DFT results

According to DFT (LDA), monoclinic Al2Se5 (space group C2/m) has a formation energy of -0.60 eV per atom.
At the DFT (LDA) level, LaCl2Br (space group R-3m) shows a volume of 25.9 Å³ per atom.
As measured, Co2FeSn (Fm-3m) has a saturation moment per atom of 1.295 μB (film, 5 K, magnetometry). At the DFT (LDA) level, Heusler Co2FeSn shows a net magnetic moment of 1.23 μB per atom.
According to DFT-r2SCAN, tetragonal ordered Mg0.5Cd0.5Se (space group P-4m2) has a formation energy of -1.11 eV per atom.